Computed values

| Crystal | Symmetry | System | Theory | Cell volume per atom [Å3/atom] | experimental value |
|---|---|---|---|---|---|
| ZrNi$_{3}$Ge$_{2}$Si$_{2}$ | Pm, #6 | - | HSE06 | 14.2 | - |
| rhenium trioxide | P6/mmm, #191 | - | PBEsol | 10.2 | ReO3 (Pm-3m): volume = 13.02 Å³/atom (diffraction) |
| Lu$_{2}$ScAuO$_{6}$ | P$\bar{1}$, #2 | - | SevenNet-0 (machine-learned potential) | 12.6 | - |
| MnPt$_{5}$ | Cmmm, #65 | - | PBEsol | 14.7 | - |
| LiAlO2 | I-42d | - | LDA | 9.8 | LiAlO2 (P41212): volume = 10.43 Å³/atom (345 K, diffraction) |
| Mg$_{3}$RuPd$_{2}$InGe$_{2}$ | Amm2, #38 | - | HISS | 16.7 | - |
| CuNiO$_{2}$ | C2/c, #15 | - | r2SCAN | 10.2 | - |
| L12 TaRh$_{3}$ | - | - | LDA | 13.9 | volume = 14.38 Å³/atom (diffraction) |
| CrSeS | P3m1, #156 | - | r2SCAN+rVV10 | 18.9 | - |
| MnCuSn | Pnma | - | PET-OMat-S (machine-learned potential) | 16.6 | - |
| Co$_{3}$Ga$_{2}$Ge | Cmmm, #65 | NM calculation | PBEsol | 11.6 | - |
| C$_{2}$H$_{4}$N$_{2}$Se$_{2}$ | P2$_{1}$/c, #14 | - | rVV10 | 13.5 | - |
| C$_{8}$H$_{9}$FN$_{2}$O$_{3}$ | P$\bar{1}$, #2 | - | r2SCAN+D4 | 8.8 | - |
| NaInTiF6 | P312 | - | PET-OMat-S (machine-learned potential) | 18.1 | - |
| TiAuAl | P6$_{3}$/mmc, #194 | ε$_{biax}$ = +1.5% in the (10$\bar{1}$0) plane | MS-PBEl | 16.5 | - |
| Zr3Pd2Ni2P4 | Pm | - | PBEsol | 15.4 | - |